Calculated properties

At the r2SCAN meta-GGA level, Ba2LaCu3O7 (barium lanthanum copper oxide) (space group Pmmm) (under biaxial strain of -2% in the (001) plane) shows a longest center-to-vertex distance in the La coordination polyhedron of 2.496 Å and a relative change in the (001) interplanar spacing of 1.697 %. According to SevenNet-l3i5 (machine-learned potential), La2ZnSnO6 (space group R-3) has a formation energy of -2.49 eV atom⁻¹. In experiments on LiO3Ta (R3c), the formation enthalpy is -1419.2 kJ/mol (hexagonal, 298 K). According to GGA-PBE, ferroelectric LiO3Ta (space group R3c) has a formation energy of -2.69 eV atom⁻¹. Measurements on LiAlH4 (P21/c) find a volume of 11.47 Å³/atom (diffraction). At the GGA-PBEsol level, LiAlH4 (lithium aluminum hydride) (space group P-43m) shows a cell volume per atom of 10.7 Å³ per atom. At the GGA-PBEsol level, GaAlAs2 (gallium aluminum arsenide) (space group P3m1) shows an incompressibility of 71 GPa. According to SevenNet-0 (machine-learned potential), HfTa3C4 (hafnium tantalum carbide) (space group Pm-3m) (remark: without LO-TO splitting) has a top zone-centre optical mode of 591 cm-1. According to r2SCAN meta-GGA, rock-salt HfC (space group Fm-3m) (+1.5% uniaxial strain along [001]) has a cell volume per atom of 12.6 Å³ per atom. According to r2SCAN meta-GGA, W3MoO12 (tungsten molybdenum oxide) (space group P4) has a cell volume per atom of 13.5 Å³ per atom.